First-principles data

Bi₂NTi₂ (space group R3̄m) | vdW-DF-cx | volume 19.2 Å³/atom
Hf15Ti7RuWO48 (space group Cmm2) | r2SCANh | volume 11.7 Å³/atom
BaSnS2 (space group P21/c) | r2SCAN | volume 29.7 Å³/atom; vs experimental value: volume 28.57 Å³/atom (diffraction)
Cd₂InO₆Ta (space group R3), non-spin-polarized | r2SCAN | volume 12.6 Å³/atom
H₄S₂Sc₂Zr₃ (space group I4/mmm) | r2SCAN | volume 13.9 Å³/atom
Br₃Ge₃S₃Y₂ (space group P3̄1m) | r2SCAN | volume 29.3 Å³/atom
BeSe₄Zn₃ (space group I4̄2m) | r2SCAN+rVV10 | volume 21.0 Å³/atom
Sc₂Se (space group P4/nmm) | r2SCAN | volume 22.2 Å³/atom